{"formula": "chalcopyrite magnesium silicon arsenide", "sg": "I-42d, no. 122", "xc": "r2SCAN+D4", "mean atomic volume [Å3/atom]": 23.1}
{"formula": "γ′-Co3Ta", "xc": "PBEsol", "mean atomic volume [Å3/atom]": 11.5, "measured": "volume 12.36 Å³/atom (diffraction)"}
{"formula": "PdRu", "sg": "P-3m1", "case": "4 + 4 superlattice", "xc": "r2SCAN", "mean atomic volume [Å3/atom]": 14.2}
{"formula": "SnInPt2Ba2Ge4", "sg": "P4mm, no. 99", "case": "1/1 SL", "xc": "r2SCAN", "mean atomic volume [Å3/atom]": 23.5}
{"formula": "PbZr3", "sg": "P63/mmc, no. 194", "xc": "PBEsol", "mean atomic volume [Å3/atom]": 22.0}
{"formula": "ordered Pd2AgZn0.5Hg0.5", "sg": "Pmmm, no. 47", "case": "3/3 SL", "xc": "HSE06", "mean atomic volume [Å3/atom]": 16.1}
{"formula": "Zr4Ag", "sg": "I4/mmm", "xc": "HSE06", "mean atomic volume [Å3/atom]": 22.0}
{"formula": "Hf4Os2Al3In3", "sg": "P-3m1", "case": "2 + 2 superlattice", "xc": "MS0", "mean atomic volume [Å3/atom]": 18.0}
{"formula": "3R-copper gallium oxide", "xc": "PBEsol", "mean atomic volume [Å3/atom]": 10.9, "measured": "volume 11.32 Å³/atom (diffraction)"}
{"formula": "NbMoIr2Co4", "sg": "C2", "case": "2 + 2 superlattice", "xc": "BEEF-vdW", "remark": "doubtful", "mean atomic volume [Å3/atom]": 13.1}
{"formula": "InAgAu2", "sg": "Pmmn, no. 59", "xc": "PET-OMAD-S (machine-learned potential)", "mean atomic volume [Å3/atom]": 17.8}
{"formula": "CuCo2", "sg": "I4/mmm, no. 139", "xc": "SevenNet-0 (machine-learned potential)", "remark": "doubtful: it relaxed to a cell whose proportions differ from the given one's by over 8%", "mean atomic volume [Å3/atom]": 11.2}
{"formula": "ordered Ta0.5Nb0.5Ir3", "sg": "P-6m2, no. 187", "case": "1/1 SL", "xc": "PBEsol", "mean atomic volume [Å3/atom]": 14.6}
{"formula": "ordered Cu2Sn0.5Ge0.5STe2", "sg": "Pmn21, no. 31", "case": "2/2 SL", "xc": "HSE06", "mean atomic volume [Å3/atom]": 24.9}
{"formula": "ZnSnSSe", "sg": "P3m1, no. 156", "xc": "rev-vdW-DF2", "mean atomic volume [Å3/atom]": 26.0}
{"formula": "CaAu3Ga", "sg": "I4mm", "xc": "r2SCAN", "mean atomic volume [Å3/atom]": 20.8, "measured": "CaAu3Ga (Pa-3): volume 18.77 Å³/atom (273 K, diffraction)"}
{"formula": "ordered ZnSe0.5S0.5", "sg": "P4/mmm, no. 123", "case": "1/1 SL", "xc": "LDA", "mean atomic volume [Å3/atom]": 16.5}
{"formula": "ordered In0.5Ga0.5P", "sg": "Cmmm, no. 65", "case": "3/3 SL", "xc": "GFN1-xTB (tight binding)", "mean atomic volume [Å3/atom]": 25.4}
{"formula": "NiCoPtIr3", "sg": "Pc, no. 7", "case": "2/2 SL", "xc": "PET-OMat-S (machine-learned potential)", "mean atomic volume [Å3/atom]": 13.8}
{"formula": "ordered Mo0.5W0.5Ni3", "sg": "P4/mmm, no. 123", "case": "1/1 SL", "xc": "PBEsol", "mean atomic volume [Å3/atom]": 11.7}
{"formula": "tetragonal silicon disulfide", "xc": "r2SCAN", "mean atomic volume [Å3/atom]": 22.3, "measured": "volume 21.34 Å³/atom (diffraction)"}
{"formula": "AuAgC2O6", "sg": "R32, no. 155", "case": "2/2 SL", "xc": "r2SCAN", "mean atomic volume [Å3/atom]": 11.6}
{"formula": "ZnSc2Se", "sg": "Cmcm, no. 63", "xc": "r2SCAN", "mean atomic volume [Å3/atom]": 19.9}
{"formula": "Ru2SiGe", "sg": "R-3m", "case": "4 + 4 superlattice", "xc": "r2SCAN", "mean atomic volume [Å3/atom]": 13.0}
{"formula": "Ta6WIr5", "sg": "Cmmm", "xc": "PBEsol", "mean atomic volume [Å3/atom]": 15.9}
{"formula": "Al2Co2Ge", "sg": "P-3m1, no. 164", "xc": "SevenNet-l3i5 (machine-learned potential)", "mean atomic volume [Å3/atom]": 13.6}
{"formula": "IrGeP", "sg": "Pmn21", "xc": "PET-OMAD-S (machine-learned potential)", "mean atomic volume [Å3/atom]": 15.6}
{"formula": "Sn4CuNi", "sg": "P4/mmm, no. 123", "xc": "MACE-MPA-0 (machine-learned potential)", "mean atomic volume [Å3/atom]": 22.1}
{"formula": "inverse Heusler GaCoFe2", "xc": "PBEsol", "mean atomic volume [Å3/atom]": 11.4, "measured": "GaCoFe2 (Fm-3m): volume 11.99 Å³/atom (diffraction)"}
{"formula": "AuSn", "sg": "P6/mmm, no. 191", "case": "1/1 SL", "xc": "r2SCAN-L", "mean atomic volume [Å3/atom]": 23.5, "measured": "AuSn (P63/mmc): volume 22.35 Å³/atom (diffraction)"}
{"formula": "PbSnTi6", "sg": "F4132, no. 210", "case": "2/2 SL", "xc": "r2SCAN", "mean atomic volume [Å3/atom]": 18.1}
{"formula": "FeMn5", "sg": "Cmmm, no. 65", "xc": "r2SCAN", "remark": "doubtful: the run may have ended in a false, metastable or unconverged electronic or spin state", "mean atomic volume [Å3/atom]": 13.0}